Calculated properties

- In5AlP2As4 in P3m1, neutral As vacancy (site 4 of 4), 48-atom cell, from the pure elements: GGA-PBEsol (remark: doubtful) defect formation enthalpy ΔH_f 2.40 eV
- orthorhombic ClO2PbSb in Cmcm: DFT-LDA cell volume per atom 17.8 Å³ per atom; vs experiment: volume 18.69 Å³/atom (diffraction)
- orthorhombic OTi3Zn in Cmcm: BEEF-vdW density of states within about 0.4 eV of the Fermi energy 0.749 states/eV per atom
- TaMo2SnS8 in P-6m2, neutral S vacancy (site 4 of 4), 36-atom cell: rev-vdW-DF2 density of states within about 0.4 eV of the Fermi energy 0.184 states/eV per atom